crystal, space group, system, method, result, lab value
InGaPAs, "Pmm2, No. 25", under uniaxial strain of -2.4% in the [001] direction, PBEsol on HSE06 bands + spin-orbit coupling, "electron mobility at 300 K (mean over directions) 4094 cm²/(V s); electron mobility at 300 K (along the stress) 4318 cm²/(V s); electron mobility at 300 K (across the stress, on average) 3982 cm²/(V s); hole mobility at 300 K (mean over directions) 357.1 cm²/(V s); hole mobility at 300 K (along the stress) 268.9 cm²/(V s); hole mobility at 300 K (across the stress, on average) 401.2 cm²/(V s)", -
chalcopyrite zinc tin arsenide, "I4̄2d, No. 122", under uniaxial strain of -1.6% in the [001] direction, hybrid DFT (HSE06), volume 25.4 Å³/atom, unstrained ZnSnAs2 (I-42d): volume = 25.04 Å³/atom (diffraction)